We ran r²SCAN on ThCu2Sn2 [P4/nmm] and found that its enthalpy of formation is -0.37 eV/atom.
We ran r²SCAN on the CN/Si₃/Br channel (2% tensile strain, 2.5E13 electrons/cm²) and found that its Stark-induced change in the band gap is -55 meV.
We ran r²SCAN on K₂VO₆P [P2₁2₁2, orthorhombic] and found that its atomic volume is 15.6 Å³/atom. Measurements on K2VO6P (P21/c) find a volume of 16.20 Å³/atom (296 K, diffraction).
We ran r²SCAN on lanthanum rhodium antimonide (LaRhSb) [F4̄3m, cubic] (remark: the magnetic order is undecided) and found that its total magnetic moment per atom is 0.18 Bohr magnetons per atom.
When Sr₂O₂Cl₂ [C2/m, monoclinic] is calculated with HSE, the calculated VBM–CBM gap is 5.37 eV.
We ran HSE on LiSi₂As₃ [Cc, monoclinic] and found that its calculated VBM–CBM gap is 1.23 eV.
We ran GGA-PBEsol on yttrium copper phosphide (YCu₂P₂) [P3̄m1, trigonal] and found that its total magnetic moment per atom is 0.00 Bohr magnetons per atom.
When BeO₂H₂ [Aea2, orthorhombic] is calculated with HSE, the calculated Eg^dir is 7.61 eV.